[RPA@r²SCAN] CaScSeS (space group R3m): formation enthalpy = -2.09 eV/atom
[SevenNet-l3i5 (machine-learned potential)] IrZn2Ge (space group P6_3/mmc): c44 = 18.73 GPa, Poisson's ratio (Voigt–Reuss–Hill average) = 0.414, longitudinal sound velocity v_l (polycrystalline) = 3.762 km s⁻¹, transverse elastic wave velocity in the polycrystal = 1.443 km s⁻¹, θ_D from elastic constants = 194.4 K
[HSE06] Hg4MgS4Se (space group R3m): calculated E_g^dir = 0.738 eV, harmonic mean of the directional hole effective masses = 0.205 mₑ
[vdW-DF3-opt1] L12 TiIr3 (space group Pm-3m), biaxial ε_∥ = +2%, (111) plane: DOS within ~0.2 eV of E_F = 0.747 states/eV per atom, Fermi-surface average of v_F = 4.617 10⁵ m/s, E_strained − E_unstrained = 23.31 meV per atom, mean in-plane stress (negative in compression) = 12.59 GPa
[HSE06] Co2AlSi (space group Fm-3m), +1.6% biaxial strain in the (110) plane: calculated energy gap = 0.00 eV
[r²SCAN+D3(BJ)-ATM] LiAgTa2O6 (space group R3): mean electronic dielectric constant ε_∞ = 5.186, long-wavelength index of refraction (isotropic average) = 2.277, double refraction (n_e − n_o) = -0.020
[PET-OMat-S (machine-learned potential)] Ca2Ag3Au (space group R-3m): formation enthalpy = -0.35 eV/atom
[PBEsol] RhPtZnGa (space group Pmmm): calculated energy gap = 0.00 eV
[PBEsol+D3(BJ)] NaH2I (space group P2_1/m) (remark: doubtful): harmonic mean of the directional hole effective masses = 1.155 mₑ
[r²SCAN+D3(BJ)-ATM+SOC] Cs2SnBr3ClI2 (space group Fmm2): mixing energy relative to Cs2SnBr4I2 and Cs2SnCl4I2 in the I4/mmm structure = 2.265 meV per atom
[PBEsol] CdZn2S3 (space group P3m1): a = 3.885 angstrom, c-axis lattice parameter = 9.634 angstrom, density = 4.474 g cm⁻³, mean NN distance = 2.348 angstrom, shortest S–neighbor distance in the first coordination shell = 2.308 angstrom, longest S bond length in the first coordination shell = 2.508 angstrom
[r2SCAN] Cu4SnSiS6 (space group Cm), biaxial ε_∥ = -3.6%, (001) plane: volume per atom = 17.8 A^3/atom
[BEEF-vdW] Ti4ZnCoN2 (space group Amm2), biaxial ε_∥ = -2.4%, (010) plane: calculated energy gap = 0.00 eV
[PET-MAD-S 1.6 (machine-learned potential)] sinoite (Si2N2O), biaxial ε_∥ = -0.8%, (100) plane: volume per atom = 11.7 A^3/atom [lab value: unstrained Si2N2O (Cmc21): volume 11.70 Å³/atom (diffraction)]
[r²SCAN+D3(BJ)] SrSbAs (space group P3m1) (remark: doubtful): Fermi-surface average of v_F = 6.725 10⁵ m/s
[PBEsol] In3Ga2P2Sb3 (space group R3m), -1% uniaxial strain along [0001] (remark: without LO-TO splitting): highest-frequency Γ mode without LO–TO splitting = 314 cm-1